## KTaO3 (#221), 10 GPa
GGA-PBEsol results
remark: doubtful
average lattice thermal conductivity at 300 K: 19.30 W m-1 K-1
mean phonon thermal conductivity κ_ph at 300 K, excluding phonon-isotope scattering: 19.41 W m-1 K-1
experimental value: KTaO3 (Pm-3m) at ambient pressure: thermal conductivity 13.4 W/(m K) (300 K, 3-omega)

## InAlO3 (#160), biaxially strained by -1% in the (0001) plane
PET-OMAD-S+D3(BJ) (machine-learned potential) results
average lattice thermal conductivity at 300 K: 33.24 W m-1 K-1
phonon thermal conductivity perpendicular to the c-axis at 300 K: 35.98 W m-1 K-1
phonon thermal conductivity along the c-axis at 300 K: 27.74 W m-1 K-1
mean phonon thermal conductivity κ_ph at 300 K, excluding phonon-isotope scattering: 33.30 W m-1 K-1

## Li2O (#225), biaxially strained by -1% in the (001) plane
PET-OMAD-S (machine-learned potential) results
average lattice thermal conductivity at 300 K: 20.90 W m-1 K-1
phonon thermal conductivity perpendicular to the c-axis at 300 K: 20.55 W m-1 K-1
phonon thermal conductivity along the c-axis at 300 K: 21.62 W m-1 K-1
mean phonon thermal conductivity κ_ph at 300 K, excluding phonon-isotope scattering: 21.59 W m-1 K-1

## GaP
GGA-PBEsol results
average lattice thermal conductivity at 300 K: 101.5 W m-1 K-1
mean phonon thermal conductivity κ_ph at 300 K, excluding phonon-isotope scattering: 113.2 W m-1 K-1
experimental value: thermal conductivity 0.77 W/(cm K) (cubic, 300 K)

## Al2AsSb (P-4m2), at 1 GPa
PET-OMat-S (machine-learned potential) results
average lattice thermal conductivity at 300 K: 36.98 W m-1 K-1
phonon thermal conductivity perpendicular to the c-axis at 300 K: 38.86 W m-1 K-1
phonon thermal conductivity along the c-axis at 300 K: 33.20 W m-1 K-1
mean phonon thermal conductivity κ_ph at 300 K, excluding phonon-isotope scattering: 37.58 W m-1 K-1

## InAlPAs (P3m1), +2.4% biaxial strain in the (0001) plane
PET-MAD-S 1.6 (machine-learned potential) results
average lattice thermal conductivity at 300 K: 32.42 W m-1 K-1
phonon thermal conductivity perpendicular to the c-axis at 300 K: 35.36 W m-1 K-1
phonon thermal conductivity along the c-axis at 300 K: 26.53 W m-1 K-1
mean phonon thermal conductivity κ_ph at 300 K, excluding phonon-isotope scattering: 32.49 W m-1 K-1

## ScAlN2 (#156), biaxially strained by -1.2% in the (0001) plane
PET-OMAD-S (machine-learned potential) results
average lattice thermal conductivity at 300 K: 78.24 W m-1 K-1
phonon thermal conductivity perpendicular to the c-axis at 300 K: 85.24 W m-1 K-1
phonon thermal conductivity along the c-axis at 300 K: 64.22 W m-1 K-1
mean phonon thermal conductivity κ_ph at 300 K, excluding phonon-isotope scattering: 78.29 W m-1 K-1

## zinc-blende ZnO
GGA-PBEsol results
average lattice thermal conductivity at 300 K: 52.39 W m-1 K-1
mean phonon thermal conductivity κ_ph at 300 K, excluding phonon-isotope scattering: 58.86 W m-1 K-1
experimental value: ZnO (wurtzite, P63mc): thermal conductivity 60 W/(m K) (300 K)

## Be2SeS (#115), 2:2 superlattice
PET-OMAD-S (machine-learned potential) results
average lattice thermal conductivity at 300 K: 67.78 W m-1 K-1
phonon thermal conductivity perpendicular to the c-axis at 300 K: 78.77 W m-1 K-1
phonon thermal conductivity along the c-axis at 300 K: 45.81 W m-1 K-1
mean phonon thermal conductivity κ_ph at 300 K, excluding phonon-isotope scattering: 94.22 W m-1 K-1

## zinc-blende CdSe (#216), 3 GPa
PET-OMat-S (machine-learned potential) results
average lattice thermal conductivity at 300 K: 8.139 W m-1 K-1
mean phonon thermal conductivity κ_ph at 300 K, excluding phonon-isotope scattering: 8.431 W m-1 K-1
experimental value: CdSe (P63mc) at ambient pressure: thermal conductivity 9 W/(m K) (300 K, approximate)

## KAlSi (#216)
GGA-PBEsol results
remark: doubtful
average lattice thermal conductivity at 300 K: 3.797 W m-1 K-1
mean phonon thermal conductivity κ_ph at 300 K, excluding phonon-isotope scattering: 3.806 W m-1 K-1

## 2H-LiNbS2, -1.5% [0001] uniaxial strain
PET-MAD-S 1.6 (machine-learned potential) results
average lattice thermal conductivity at 300 K: 16.02 W m-1 K-1
phonon thermal conductivity perpendicular to the c-axis at 300 K: 21.81 W m-1 K-1
phonon thermal conductivity along the c-axis at 300 K: 4.450 W m-1 K-1
mean phonon thermal conductivity κ_ph at 300 K, excluding phonon-isotope scattering: 16.30 W m-1 K-1

## niningerite (MgS), 15 GPa
PET-MAD-S 1.6 (machine-learned potential) results
average lattice thermal conductivity at 300 K: 58.71 W m-1 K-1
mean phonon thermal conductivity κ_ph at 300 K, excluding phonon-isotope scattering: 64.50 W m-1 K-1

## CdTe, biaxially strained by +1.5% in the (001) plane
PET-OMAD-S+D3(BJ) (machine-learned potential) results
average lattice thermal conductivity at 300 K: 5.878 W m-1 K-1
phonon thermal conductivity perpendicular to the c-axis at 300 K: 5.934 W m-1 K-1
phonon thermal conductivity along the c-axis at 300 K: 5.768 W m-1 K-1
mean phonon thermal conductivity κ_ph at 300 K, excluding phonon-isotope scattering: 6.031 W m-1 K-1
experimental value: unstrained CdTe (F-43m): thermal conductivity 0.06 W/(cm K) (298 K, approximate value), thermal conductivity 0.06 W/(cm K), or 6 W/(m K) (300 K), thermal conductivity 7.5 W/(m K) (300 K)

## FeAs2 (Pnnm)
PET-MAD-S 1.6 (machine-learned potential) results
average lattice thermal conductivity at 300 K: 36.60 W m-1 K-1
mean phonon thermal conductivity κ_ph at 300 K, excluding phonon-isotope scattering: 36.88 W m-1 K-1

## ZrPtGe (#216), 6 GPa
PET-OMAD-S (machine-learned potential) results
average lattice thermal conductivity at 300 K: 17.27 W m-1 K-1
mean phonon thermal conductivity κ_ph at 300 K, excluding phonon-isotope scattering: 17.93 W m-1 K-1

## 3R-AgInO2, biaxially strained by +1.2% in the (0001) plane
PET-MAD-S 1.6 (machine-learned potential) results
average lattice thermal conductivity at 300 K: 13.28 W m-1 K-1
phonon thermal conductivity perpendicular to the c-axis at 300 K: 12.16 W m-1 K-1
phonon thermal conductivity along the c-axis at 300 K: 15.53 W m-1 K-1
mean phonon thermal conductivity κ_ph at 300 K, excluding phonon-isotope scattering: 13.33 W m-1 K-1

## Sr3CaS4 (#221)
GGA-PBEsol results
average lattice thermal conductivity at 300 K: 9.190 W m-1 K-1
mean phonon thermal conductivity κ_ph at 300 K, excluding phonon-isotope scattering: 9.279 W m-1 K-1

## AlN, biaxially strained by +1.2% in the (0001) plane
PET-OMAD-S (machine-learned potential) results
average lattice thermal conductivity at 300 K: 243.1 W m-1 K-1
phonon thermal conductivity perpendicular to the c-axis at 300 K: 248.5 W m-1 K-1
phonon thermal conductivity along the c-axis at 300 K: 232.2 W m-1 K-1
mean phonon thermal conductivity κ_ph at 300 K, excluding phonon-isotope scattering: 243.3 W m-1 K-1
experimental value: unstrained AlN (P63mc): thermal conductivity 260 W/(m K) (substrate ceramic); unstrained AlN (wurtzite, P63mc): thermal conductivity 180 W/(m K) (ceramic), thermal conductivity 2.5 W/(cm K) (single crystal, 300 K)

## AlAs, 3 GPa
PET-OMat-S (machine-learned potential) results
average lattice thermal conductivity at 300 K: 76.02 W m-1 K-1
mean phonon thermal conductivity κ_ph at 300 K, excluding phonon-isotope scattering: 76.02 W m-1 K-1
experimental value: AlAs (F-43m) at ambient pressure: thermal conductivity 84 W/(m K) (bulk, approximate value)

## marcasite-type FeSe2, 6 GPa
PET-OMat-S (machine-learned potential) results
average lattice thermal conductivity at 300 K: 35.63 W m-1 K-1
mean phonon thermal conductivity κ_ph at 300 K, excluding phonon-isotope scattering: 42.90 W m-1 K-1
experimental value: FeSe2 (Pnnm) at ambient pressure: thermal conductivity 7.96 W/(m K) (polycrystal, 99.7% dense, 300 K, less the electrons' part, laser flash)

## Ba2ZnTeO6 (#225)
PET-OMAD-S (machine-learned potential) results
average lattice thermal conductivity at 300 K: 3.050 W m-1 K-1
mean phonon thermal conductivity κ_ph at 300 K, excluding phonon-isotope scattering: 3.070 W m-1 K-1

## Al4Sb3P (#215)
GGA-PBEsol results
average lattice thermal conductivity at 300 K: 27.00 W m-1 K-1
mean phonon thermal conductivity κ_ph at 300 K, excluding phonon-isotope scattering: 27.74 W m-1 K-1

## ZnTe
GGA-PBEsol results
average lattice thermal conductivity at 300 K: 22.22 W m-1 K-1
mean phonon thermal conductivity κ_ph at 300 K, excluding phonon-isotope scattering: 23.48 W m-1 K-1
experimental value: thermal conductivity 18 W/(m K) (300 K)

## rock-salt SrTe (Fm-3m)
PET-MAD-S 1.6 (machine-learned potential) results
average lattice thermal conductivity at 300 K: 9.666 W m-1 K-1
mean phonon thermal conductivity κ_ph at 300 K, excluding phonon-isotope scattering: 9.971 W m-1 K-1

## 2H-CuScO2 (P63/mmc)
PET-OMat-S (machine-learned potential) results
average lattice thermal conductivity at 300 K: 20.62 W m-1 K-1
phonon thermal conductivity perpendicular to the c-axis at 300 K: 17.72 W m-1 K-1
phonon thermal conductivity along the c-axis at 300 K: 26.41 W m-1 K-1
mean phonon thermal conductivity κ_ph at 300 K, excluding phonon-isotope scattering: 21.18 W m-1 K-1

## B1 PbS
GGA-PBEsol results
average lattice thermal conductivity at 300 K: 1.986 W m-1 K-1
mean phonon thermal conductivity κ_ph at 300 K, excluding phonon-isotope scattering: 1.988 W m-1 K-1
experimental value: thermal conductivity 2.3 W/(m K) (galena)

## zinc-blende ZnSe (F-43m), at 1 GPa
GGA-PBEsol results
average lattice thermal conductivity at 300 K: 21.42 W m-1 K-1
mean phonon thermal conductivity κ_ph at 300 K, excluding phonon-isotope scattering: 22.60 W m-1 K-1
experimental value: ZnSe (F-43m) at ambient pressure: thermal conductivity 19 W/(m K) (298 K)

## MgAl2O4 spinel, biaxially strained by -1.5% in the (001) plane
PET-OMAD-S+D3(BJ) (machine-learned potential) results
average lattice thermal conductivity at 300 K: 35.55 W m-1 K-1
phonon thermal conductivity perpendicular to the c-axis at 300 K: 35.93 W m-1 K-1
phonon thermal conductivity along the c-axis at 300 K: 34.81 W m-1 K-1
mean phonon thermal conductivity κ_ph at 300 K, excluding phonon-isotope scattering: 36.02 W m-1 K-1
experimental value: unstrained MgAl2O4 (Fd-3m): thermal conductivity 15 W/(m K) (ceramic); unstrained MgAl2O4 (spinel, Fd-3m): thermal conductivity 0.15 W/(cm K) (single crystal, 298 K), thermal conductivity 15.1 W/(m K) (ceramic)

## Cu2InAlO4 (R-3m)
PET-OMat-S+D3(BJ) (machine-learned potential) results
remark: doubtful
average lattice thermal conductivity at 300 K: 11.12 W m-1 K-1
phonon thermal conductivity perpendicular to the c-axis at 300 K: 10.50 W m-1 K-1
phonon thermal conductivity along the c-axis at 300 K: 12.35 W m-1 K-1
mean phonon thermal conductivity κ_ph at 300 K, excluding phonon-isotope scattering: 11.22 W m-1 K-1

## HfNiGe (#216)
PET-OMat-S (machine-learned potential) results
remark: doubtful
average lattice thermal conductivity at 300 K: 17.48 W m-1 K-1
mean phonon thermal conductivity κ_ph at 300 K, excluding phonon-isotope scattering: 18.25 W m-1 K-1

## magnesite (MgCO3)
PET-OMAD-S (machine-learned potential) results
average lattice thermal conductivity at 300 K: 16.58 W m-1 K-1
phonon thermal conductivity perpendicular to the c-axis at 300 K: 16.61 W m-1 K-1
phonon thermal conductivity along the c-axis at 300 K: 16.52 W m-1 K-1
mean phonon thermal conductivity κ_ph at 300 K, excluding phonon-isotope scattering: 16.94 W m-1 K-1
experimental value: thermal conductivity 5.82 W/(m K) (magnesite, 298 K, natural), thermal conductivity 5.83 W/(m K) (magnesite, polycrystal, 298 K), thermal conductivity 5.84 W/(m K) (magnesite, 293 K)